Calculated properties

[DFT (PBEsol)] Cr₃NbHf₂N₆ [No. 156], P = 10 GPa: atomic volume = 9.5 Å³ per atom
[DFT (PBEsol)] MnCuZn6 [Fm-3m] (remark: not the ground state): atomic volume = 13.1 Å³ per atom
[r2SCAN+D4] CH₇N₇O₄ [No. 7], +2.4% (001) biaxial strain: atomic volume = 9.2 Å³ per atom [experiment: unstrained CH7N7O4 (Pc): volume 9.59 Å³/atom (293 K, diffraction)]
[SOGGA] CuSnCl₃ [No. 6]: atomic volume = 26.1 Å³ per atom
[EAM (force field)] Ta₂W₃ [No. 166]: atomic volume = 16.6 Å³ per atom
[r2SCAN meta-GGA] PdAgZnTl [No. 216]: atomic volume = 17.4 Å³ per atom
[DFT (PBEsol)] La₂Fe₂O₃S₂ [No. 139]: atomic volume = 15.5 Å³ per atom
[DFT (PBEsol)] Sr2SnMg2Se5 [I4mm]: atomic volume = 25.9 Å³ per atom